DFT (LDA) predicts that BaVAsO6 (P312) has a calculated band gap of 1.36 eV. PET-OMat-S (machine-learned potential) gives intermetallic Pd3Cu3Sn2 (Pmmm) an energy of formation of -0.29 eV per atom. DFT (r2SCAN) gives intermetallic Fe5Ni3 (Cmmm) a density of 8.285 g/cm³, a mean distance to the nearest neighbour of 2.476 Å, a lattice constant a of 6.803 Å, a lattice constant b of 7.346 Å, a lattice constant c of 3.652 Å and a mean distance from the Fe site to its 12 nearest neighbours of 2.533 Å. DFT-PBEsol predicts that magnesium mercury zinc sulfide (MgHgZnS3) (P3m1) has a volume of 22.3 Å³ per atom. When PbO (P4/nmm) is measured, the volume is 19.65 Å³/atom (30 K, diffraction). r²SCAN+rVV10 gives PbO (P4/nmm) a volume of 18.4 Å³ per atom. PET-OMAD-S+D3(BJ) (machine-learned potential) gives Al2SeSCl2 (Pm) a lowest optical phonon at the zone centre (negative if imaginary) of 55.16 cm⁻¹. rigid-ion Morse (force field) predicts that ordered Ba0.5Ca0.5SnO3 (Amm2) has a lowest optical phonon at the zone centre (negative if imaginary) of -33.33 cm⁻¹. Experiment gives unstrained Mo3Pt (Pm-3n) a volume of 15.50 Å³/atom (diffraction). MEAM (force field) predicts that A15 Mo3Pt (Pm-3n) (-2% biaxial strain in the (001) plane) has a volume of 14.1 Å³ per atom. TM gives ZrTaSnS6 (Cm) (-0.5% biaxial strain in the (001) plane) a calculated band gap of 0.00 eV. r²SCAN+D3(BJ) gives ordered In0.125Ga0.875Te0.375Se0.625 (P3m1) (+3% biaxial strain in the (0001) plane) a calculated band gap of 0.21 eV. HSE06+D3(BJ) gives germanium(IV) sulfide (GeS2) (P63/mmc) a density of states within about 0.2 eV of the Fermi level of 0.234 states/eV per atom. MACE-MPA-0 (machine-learned potential) predicts that intermetallic Hf5MoCu2 (I4/mmm) has a volume of 18.9 Å³ per atom. DFT (r2SCAN) gives yttrium gallium tin silicide (YGaSnSi) (P4/mmm) (+1% biaxial strain in the (110) plane) a lattice constant a of 4.321 Å, a lattice constant c of 9.189 Å, a density of 5.913 g/cm³, a mean distance to the nearest neighbour of 2.896 Å, a shortest distance from Sn to its first shell of neighbours of 3.030 Å and a longest distance from Sn to its first shell of neighbours of 3.557 Å. DFT (r2SCAN) predicts that Sr2Cu2O5 (Pbam) (+2.4% uniaxial strain along [100]) has a longest distance from Cu to its first shell of neighbours of 2.112 Å and a mean transverse strain of -0.604 %. hybrid DFT (HSE06) gives BaSrScTiO6 (F-43m) a calculated band gap of 0.00 eV. PBEsol+DMFT predicts that BaSrNiSbO6 (F-43m) (-1% biaxial strain in the (001) plane) has a calculated band gap of 0.00 eV.